Simulation summary

compound & space group & method & cell volume per atom [A^3/atom] & experimental value \\
\hline
NbSe2 & P63/mmc & PBEsol & 21 & volume 21.44 Å³/atom (diffraction) \\
KCdBr3 & R-3 & r2SCAN+rVV10 & 33 & - \\
Lu2CrTaO7 & P4122 & r2SCAN+U & 12 & - \\
Be2GeB2O7 & Imm2 & r²SCAN & 8 & - \\
In2GaAlSiTe4 & P-3m1 & r2SCAN+rVV10 & 31 & - \\
In2GaSiSe3 & P-3m1 & HSE06+D3 & 26 & - \\
Te3Se3 & R3 & r²SCAN & 33 & - \\
Be2PoTe & P-4m2 & r2SCAN+rVV10 & 24 & - \\
Fe2CoPt & P4/mmm & r²SCAN & 13 & - \\
Ti4Be2ZnB4 & Cmmm & PBEsol & 10 & - \\
TiWCl6 & P-31m & r2SCAN+U+rVV10 & 25 & - \\
V5Ge3N & P63/mcm & r²SCAN & 13 & - \\